Calculated properties

At the r2SCAN meta-GGA level, In5 N6 Sc1 [P31m] (remark: without LO-TO splitting) shows a highest zone-center phonon frequency of 593 cm-1.
At the DFT (PBEsol) level, AgAlTe2 [I-42d] (remark: doubtful) shows a static dielectric constant of 10.9.
According to r2SCAN meta-GGA, Al3 Pt1 Sr1 [I4mm] has a resistivity times mean free path, ρλ (along c) of 15.85 10⁻¹⁶ Ω m².
At the SG4 level, Hg1 K2 Se4 Sn1 [I-42m] (+3% biaxial strain in the (001) plane) shows a volume of 29.5 Å³/atom. Measurements on unstrained Hg1 K2 Se4 Sn1 (I-42m) find a volume of 28.27 Å³/atom (diffraction).
According to HISS, Si3 Sn1 [P-4m2] has a calculated smallest direct gap of 1.248 eV.
At the PET-MAD-S 1.6 (machine-learned potential) level, marshite (copper(I) iodide) (remark: without LO-TO splitting) shows a highest zone-center phonon frequency of 135 cm-1. Experiment gives it a highest zone-centre phonon of 133.3 cm⁻¹ (zinc blende (gamma), single crystal, 10 K, first-order Raman scattering).
At the PET-OMat-S+D3(BJ) (machine-learned potential) level, ScI3 (scandium iodide) [R-3] (remark: without LO-TO splitting) shows a highest zone-center phonon frequency of 253 cm-1.
According to SG4, NiPdCu8In2 [Immm] has a density of states within about 0.4 eV of the Fermi level of 0.399 states/eV per atom.
At the vdW-DF level, Ta1 W3 [R-3m] shows a density of states within about 0.4 eV of the Fermi level of 0.406 states/eV per atom.
At the PET-OMat-S (machine-learned potential) level, CaLaZn2As2 [P-3m1] shows a lowest optical phonon at the zone centre (negative if imaginary) of 89.57 cm⁻¹.
At the optPBE-vdW level, Cd3 Se4 Zn1 [I-42m] shows a volume of 28.5 Å³/atom.
According to MACE-MPA-0 (machine-learned potential), InGaAl2N4 [C2/m] (at 12 GPa) (remark: without LO-TO splitting) has a highest zone-center phonon frequency of 707 cm-1.
At the r2SCAN meta-GGA level, S1 Se2 Zn3 [P3m1] shows a calculated smallest direct gap of 1.948 eV.
According to DFT (PBEsol), Co1 Rh1 Ta10 [I4/mmm] has a bulk modulus of 220 GPa.
According to rVV10, Pt1 Te5 [Cmmm] has a formation energy of -0.10 eV/atom.
According to HSE06 hybrid DFT, S1 Te1 Zn2 [P3m1] (+1% uniaxial strain along [11-20]) has a lattice constant a of 4.097 Å, a lattice constant c of 13.37 Å, a density of 4.930 g/cm³, a mean distance to the nearest neighbour of 2.449 Å, a shortest distance from Te to its first shell of neighbours of 2.585 Å and a longest distance from Te to its first shell of neighbours of 2.656 Å.
At the MACE-MPA-0 (machine-learned potential) level, Mg2 Sn2 Sr1 [I4/mmm] (+2.4% uniaxial strain along [110]) (remark: without LO-TO splitting) shows a highest zone-center phonon frequency of 224 cm-1.
According to DFT-LDA, N1 V1 W1 [Imma] has a volume of 10.9 Å³/atom.
According to DFT (PBEsol), cubic zinc selenide (+3% uniaxial strain along [110]) has a volume of 22.5 Å³/atom. As measured, unstrained ZnSe (F-43m) has a volume of 22.76 Å³/atom (diffraction).
At the DFT-LDA level, Rh1 Ru1 [P-6m2] shows a density of states within about 0.2 eV of the Fermi level of 1.038 states/eV per atom and a mean Fermi velocity of 4.833 10⁵ m/s.
At the DFT (PBEsol) level, Tl2Au2Se3S [Amm2] (+2.4% uniaxial strain along [010]) shows a density of states within about 0.2 eV of the Fermi level of 0.113 states/eV per atom, an energy relative to the unstrained cell of 1.075 meV/atom and a uniaxial stress, positive in tension of 0.554 GPa.
At the r2SCAN meta-GGA level, Cl6 Ge1 K2 [I4/m] (+1.5% shear strain between [100] and [001]) shows an energy relative to the unstrained cell of 0.128 meV/atom and a shear stress of 0.119 GPa.
According to r2SCAN meta-GGA, Al3 Nb2 Pt1 [Cmmm] (+2% biaxial strain in the (001) plane, other dimensions held) has a mean distance to the nearest neighbour of 2.758 Å, a shortest distance from Pt to its first shell of neighbours of 2.732 Å and a longest distance from Pt to its first shell of neighbours of 2.994 Å.
According to DFT (PBEsol), B7 Bi3 P2 Sb2 [R3m] has a lowest optical phonon at the zone centre (negative if imaginary) of 40.85 cm⁻¹.